{"compound": "zincblende gallium(III) phosphide", "system": "-2.25% biaxial strain in the (001) plane, other dimensions held", "method": "PBE0@PBE", "calculated smallest direct gap [eV]": 3.879, "measured": "unstrained GaP (F-43m): smallest direct gap = 2.74 eV (approximate)"}
{"compound": "β-strontium bromide", "method": "hybrid DFT (HSE06)", "calculated smallest direct gap [eV]": 5.624}
{"compound": "rhombohedral sodium yttrium sulfide", "space_group": "R-3m, No. 166", "method": "WC", "calculated smallest direct gap [eV]": 2.947}
{"compound": "rhombohedral calcium metagermanate", "space_group": "R-3c, No. 167", "method": "rSCAN", "calculated smallest direct gap [eV]": 3.393}
{"compound": "orthorhombic Al3PSb2", "space_group": "Imm2, No. 44", "method": "DFT (PBEsol)", "calculated smallest direct gap [eV]": 0.772}
{"compound": "Zn2C", "space_group": "Fm-3m", "method": "r²SCAN+rVV10", "remark": "doubtful: the gap is so narrow that the bands may be crossed or inverted", "calculated smallest direct gap [eV]": 0.121}
{"compound": "trigonal silicon carbide", "space_group": "P3m1, No. 156", "system": "-1.5% biaxial strain in the (0001) plane", "method": "GFN1-xTB (tight binding)", "calculated smallest direct gap [eV]": 2.062, "measured": "unstrained SiC (3C, F-43m): smallest direct gap = 6.0 eV (298 K)"}
{"compound": "tetragonal ScAlN2 (scandium aluminum nitride)", "space_group": "P-4m2, No. 115", "method": "GW (G0W0@PBEsol)", "calculated smallest direct gap [eV]": 4.234}
{"compound": "trigonal HfSiC2", "space_group": "P3m1, No. 156", "system": "+0.8% biaxial strain in the (0001) plane", "method": "revPBE", "calculated smallest direct gap [eV]": 1.512}
{"compound": "trigonal AlBAs2", "space_group": "P3m1, No. 156", "method": "WC", "calculated smallest direct gap [eV]": 0.335}
{"compound": "rocksalt barium monoxide", "space_group": "Fm-3m, No. 225", "method": "B3LYP", "calculated smallest direct gap [eV]": 3.696, "measured": "smallest direct gap = 3.98 eV (NaCl type, single crystal, 2 K, direct gap at X point)"}
{"compound": "rock-salt BaS", "space_group": "Fm-3m", "method": "LDA (VWN)", "calculated smallest direct gap [eV]": 2.081, "measured": "smallest direct gap = 3.94 eV (NaCl type, single crystal, 2 K, direct gap at X point)"}
{"compound": "chalcopyrite zinc silicon arsenide", "space_group": "I-42d, No. 122", "method": "DFT (PBEsol)", "calculated smallest direct gap [eV]": 1.031, "measured": "smallest direct gap = 2.12 eV (300 K, reflectance spectra)"}
{"compound": "trigonal AlGaBAs3", "space_group": "P3m1, No. 156", "system": "+1% biaxial strain in the (11-20) plane", "method": "HSE03", "calculated smallest direct gap [eV]": 0.690}
{"compound": "rhombohedral InAlN2 (indium aluminum nitride)", "space_group": "R3m, No. 160", "system": "-0.5% biaxial strain in the (0001) plane", "method": "optB88-vdW", "calculated smallest direct gap [eV]": 0.910, "measured": "Al0.5In0.5N (alloy, wurtzite, P63mc): optical gap = 2.56 eV (film, sputtered on sapphire, degenerate n-type 10^20-10^21 cm-3, Burstein-Moss shifted)"}
{"compound": "trigonal AlBaGeH", "space_group": "P3m1, No. 156", "method": "hybrid DFT (HSE06)", "calculated smallest direct gap [eV]": 1.732}
{"compound": "trigonal Hf2N2S", "space_group": "P-3m1, No. 164", "method": "WC", "calculated smallest direct gap [eV]": 1.881}
{"compound": "rhombohedral thallium bismuth sulfide", "space_group": "R-3m, No. 166", "method": "PBE0@PBE", "calculated smallest direct gap [eV]": 1.092, "measured": "band gap = 0.4 eV"}
{"compound": "NaCl-type strontium selenide", "method": "PBE0@PBE", "calculated smallest direct gap [eV]": 4.430, "measured": "smallest direct gap = 4.47 eV (NaCl type, single crystal, 2 K, direct gap at X point)"}
{"compound": "trigonal Zn2MgS2Te", "space_group": "P3m1, No. 156", "system": "on the lattice of CdZn2S2Te", "method": "DFT (PBEsol)", "calculated smallest direct gap [eV]": 0.397}
{"compound": "rhombohedral cadmium cyanamide", "space_group": "R-3m, No. 166", "system": "at 20 GPa", "method": "rev-vdW-DF2", "calculated smallest direct gap [eV]": 2.771}
{"compound": "cubic carbon", "space_group": "Fd-3m, No. 227", "system": "at 8 GPa", "method": "HSE06@PBE", "calculated smallest direct gap [eV]": 7.008, "measured": "C (diamond, Fd-3m) at ambient pressure: smallest direct gap = 7.3 eV (Γ25'v to Γ15c)"}
{"compound": "B3 zinc(II) oxide", "system": "+3% biaxial strain in the (111) plane, other dimensions held", "method": "DFT (PBEsol)", "calculated smallest direct gap [eV]": 0.491, "measured": "unstrained ZnO (zinc blende, F-43m): band gap = 3.27 eV"}
{"compound": "zincblende boron phosphide", "system": "-3% biaxial strain in the (111) plane", "method": "GW (G0W0@PBEsol)", "calculated smallest direct gap [eV]": 3.744, "measured": "BP (F-43m): smallest direct gap = 4.25 eV (film, photo- and electroreflectance)"}
{"compound": "rhombohedral KO3Br", "space_group": "R3m, No. 160", "system": "+3.6% biaxial strain in the (0001) plane", "method": "vdW-DF-cx", "calculated smallest direct gap [eV]": 3.193}
{"compound": "trigonal Ga2AlAs3 (gallium aluminum arsenide)", "space_group": "P3m1, No. 156", "method": "GW (G0W0@PBE)", "calculated smallest direct gap [eV]": 1.522}
{"compound": "stishovite (SiO2)", "space_group": "P42/mnm", "system": "-1.2% uniaxial strain along [110]", "method": "HSE06@PBE", "calculated smallest direct gap [eV]": 7.628, "measured": "unstrained SiO2 (P42/mnm): optical gap = 8.75 eV (single crystal, 290 K, optical absorption threshold)"}
{"compound": "K2S", "space_group": "Fm-3m", "system": "at 3 GPa", "method": "GW (G0W0@PBE)", "calculated smallest direct gap [eV]": 4.875}
{"compound": "B1 strontia", "system": "at 6 GPa", "method": "DFT (PBEsol)", "calculated smallest direct gap [eV]": 3.141, "measured": "SrO (NaCl structure, Fm-3m) at ambient pressure: smallest direct gap = 5.79 eV (2 K, at X)"}
{"compound": "trigonal AlB2N2P", "space_group": "P3m1, No. 156", "system": "+1.5% biaxial strain in the (0001) plane", "method": "PBE0", "calculated smallest direct gap [eV]": 3.046}
{"compound": "cubic magnesia", "space_group": "Fm-3m, No. 225", "system": "+1.6% uniaxial strain along [001]", "method": "GW (G0W0@PBE)", "calculated smallest direct gap [eV]": 7.078, "measured": "unstrained MgO (magnesia, Fm-3m): band gap = 7.8 eV"}
{"compound": "tetragonal B2NAs", "space_group": "P-4m2, No. 115", "system": "at 3 GPa", "method": "B3LYP", "calculated smallest direct gap [eV]": 1.554}